First-principles data

formula	symmetry	case	measured	method	remark	volume [Å³/atom]
Pb2WO5	Pnma	-	-	PET-OMat-S (machine-learned potential)	-	15.2
Co3NiSn2	Amm2	-	-	PET-OMat-S (machine-learned potential)	-	14.0
Sc2YAl3O9	Cmmm	under 6 GPa	-	DFT (PBE)	-	9.7
TlCuSnN2	P-4m2	-	-	DFT (LDA)	-	17.0
Al3SbP2As2	Fmm2	-	-	DFT (PBE)	-	24.3
Sb2S3	R-3m	-2.4% biaxial strain in the (0001) plane	unstrained Sb2S3 (Pnma): volume 24.37 Å³/atom (diffraction)	PBE+D3(BJ)	-	23.0
Hf2CN	R-3m	+0.75% uniaxial strain along [0001]	-	DFT (PBEsol)	-	11.8
BaSr2O3	P-3m1	ε_[0001] = -3%, uniaxial	-	DFT (r2SCAN)	-	18.3
Co4NiAl5	P4/m	-2.4% (001) biaxial strain	-	MEAM (force field)	-	11.5
In5AlP2Sb4	P3m1	-	-	PET-OMAD-S (machine-learned potential)	-	30.3
MoPtS4	P-6m2	-	-	GFN1-xTB (tight binding)	doubtful: it relaxed to a cell whose proportions differ from the given one's by over 8%	17.2
ordered Al0.75Ga0.25Te	I422	under 3 GPa	-	DFT (PBEsol)	-	24.3
LaPdFeGe2	F222	-1.6% (001) biaxial strain	-	DFT (PBEsol)	-	18.0
ordered Hf0.5Zr0.25Ti0.25O2	Amm2	-	-	DFT (PBE)	-	11.1
L12 Pt3Zn	-	-	volume 14.75 Å³/atom (diffraction)	PET-OMat-S (machine-learned potential)	-	15.1
Pb2AlNbO6	P4/mmm	-	-	DFT (r2SCAN)	-	12.2
Mo2CoNiP2	P-62m	-	-	MACE-MPA-0 (machine-learned potential)	-	11.9
Na3ScF2Br4	I4/mmm	-	-	DFT (PBE)	-	36.0
double perovskite LiLa2TaO6	-	-	-	MACE-MPA-0 (machine-learned potential)	-	13.3
alpha-PbSnF4	P4/nmm	-	-	r2SCAN+rVV10	-	15.6
TiTaAl4	Imma	+1.5% uniaxial strain along [010]	-	DFT (PBEsol)	-	15.8
ordered Cs0.75Rb0.25Cl0.25I0.75	R-3m	+1% (10-10) biaxial strain	-	MACE-MPA-0 (machine-learned potential)	-	46.9
ScBa2NbO6	P4/mmm	-	-	DFT (LDA)	-	13.6
ZrNi2	Fd-3m	-	volume 13.78 Å³/atom (diffraction)	DFT (PBE)	-	14.1